{"formula": "PbZn2F6", "sg": "P-31m", "xc": "r2SCAN", "shear modulus [GPa]": 24, "Young's modulus [GPa]": 66}
{"formula": "K2AuBi", "sg": "Cmcm", "xc": "HSE06", "computed least direct gap [eV]": 1.58, "computed band gap with spin-orbit coupling [eV]": 1.32}
{"formula": "simmonsite Na2LiAlF6", "xc": "diffusion Monte Carlo on cohesion (with LDA's fixed nodes, against r²SCAN)", "correction by diffusion Monte Carlo to the cohesive energy [eV per atom]": 0.06}
{"formula": "NbV2P", "sg": "P42/n", "xc": "r2SCAN", "formation energy [eV/atom]": -0.69}
{"formula": "InP3O9", "sg": "Cc", "xc": "r²SCAN+rVV10", "density [g/cm³]": 3.47, "energy above competing phases [meV/atom]": -63, "cohesive energy [eV/atom]": 5.27, "experimental value": "density 3.44 g/cm³ (monoclinic, calculated from lattice parameters)"}
{"formula": "wurtzite ZnTe", "sg": "P63mc", "case": "(21-30) surface", "xc": "r²SCAN+rVV10", "surface energy [J/m2]": 0.40, "experimental value": "ZnTe (F-43m): surface energy 0.56 J/m² ((110) face, fracture energy, fracture experiments)"}
{"formula": "gamma-TeO2", "sg": "P212121", "xc": "diffusion Monte Carlo on cohesion (with LDA's fixed nodes, against r²SCAN)", "correction by diffusion Monte Carlo to the cohesive energy [eV per atom]": -0.22}
{"formula": "Ni3Zn22", "sg": "C2/m", "xc": "r2SCAN", "volume [Å³/atom]": 13.6}
{"formula": "CuFe2GaTe4", "sg": "I-42m", "case": "(213) face", "xc": "r²SCAN+rVV10", "surface energy [J/m2]": 0.55}
{"formula": "Ba2CuGe2O7", "sg": "P-421m", "xc": "r²SCAN+U", "volume [Å³/atom]": 16.4}
{"formula": "ordered CaSe0.2S0.8", "sg": "I4/mmm", "xc": "HSE06", "computed least direct gap [eV]": 3.31}
{"formula": "LiMn2N3", "sg": "Cmc21", "xc": "r2SCAN", "formation energy [eV/atom]": -0.43}
{"formula": "YCrB4", "sg": "Pbam", "xc": "r²SCAN+rVV10", "formation energy [eV/atom]": -0.72}
{"formula": "BaMgF4", "sg": "Cmcm", "xc": "r²SCAN+rVV10", "bulk modulus [GPa]": 64, "experimental value": "BaMgF4 (orthorhombic, Cmc21): bulk modulus 60.65 GPa (293 K, adiabatic, Hill average of measured single-crystal constants, ultrasonic pulse)"}
{"formula": "ferroelectric LiNbO3", "xc": "HSE06", "computed least direct gap [eV]": 5.10, "experimental value": "smallest direct gap 3.9 eV (single crystal, 298 K, direct transition)"}
{"formula": "Ti3SnO8", "sg": "P2", "xc": "HSE06, with r²SCAN's spin-orbit correction", "computed band gap in the cell [eV]": 4.00}
{"formula": "CaMnSe2", "sg": "P3m1", "xc": "r2SCAN", "shear modulus [GPa]": 16, "Young's modulus [GPa]": 44}
{"formula": "ThP", "sg": "Fm-3m", "xc": "r2SCAN", "bulk modulus [GPa]": 117, "experimental value": "bulk modulus 137 GPa"}
{"formula": "zinc-blende AlAs", "sg": "F-43m", "xc": "diffusion Monte Carlo on cohesion (with LDA's fixed nodes)", "cohesive energy by diffusion Monte Carlo [eV per atom]": 3.85, "experimental value": "cohesive energy 3.78 eV per atom"}
{"formula": "K3NaFe2O8", "sg": "P-3m1", "xc": "r2SCAN", "shear modulus [GPa]": 20, "Young's modulus [GPa]": 51}
{"formula": "diamond-cubic Ge", "sg": "Fd-3m", "xc": "r2SCAN", "volume [Å³/atom]": 22.8, "experimental value": "volume 22.63 Å³/atom (298 K, diffraction)"}
{"formula": "PF5", "sg": "P63/mmc", "xc": "HSE06", "computed least direct gap [eV]": 9.78}
{"formula": "Ti2Ni3Be", "sg": "P63/mmc", "xc": "r2SCAN", "formation energy [eV/atom]": -0.41}
{"formula": "Mg3Fe20B6", "sg": "Fm-3m", "case": "(110) face", "xc": "r2SCAN", "surface energy [J/m2]": 2.36}